Computed values

formula; space group; system; method; remark; top zone-centre optical mode [cm-1]; measured
ScPb2TaO6; Amm2; +3.6% biaxial strain in the (010) plane, other dimensions held; GGA-PBEsol; without LO-TO splitting; 671; unstrained ScPb2TaO6 (Fm-3m): highest zone-centre phonon = 823 cm⁻¹ (single crystal, Raman scattering)
TiCsOSe; Pmm2, #25; -; MACE-MPA-0 (machine-learned potential); without LO-TO splitting; 347; -
PbSe; -; nanosheet, under an in-plane biaxial strain of -2%; GGA-PBEsol; without LO-TO splitting; 164; -
Cr2WVN2; P4mm, #99; -; PET-OMat-S (machine-learned potential); without LO-TO splitting; 621; -
AlGaInP3; P3m1, #156; -; PET-OMat-S (machine-learned potential); without LO-TO splitting; 423; -
AlTa8ZrC6; P-6m2, #187; -; MACE-MPA-0 (machine-learned potential); without LO-TO splitting; 628; -
delta-CuTi; -; +3.6% strain along [100], no Poisson relaxation; r²SCAN; without LO-TO splitting; 221; -
hcp Y; -; +2.4% biaxial strain parallel to (0001); PET-OMat-S (machine-learned potential); without LO-TO splitting; 155; -
LuLaO3; P3m1, #156; +2% biaxial strain parallel to (0001); GGA-PBEsol; without LO-TO splitting; 518; -
ZrC; P63/mmc, #194; at 15 gigapascals; r²SCAN; without LO-TO splitting; 669; -
InGaNSb; R3m; -; optB88-vdW; without LO-TO splitting; 504; -
InGaS2; R3m; -; PBE+D3; without LO-TO splitting; 323; -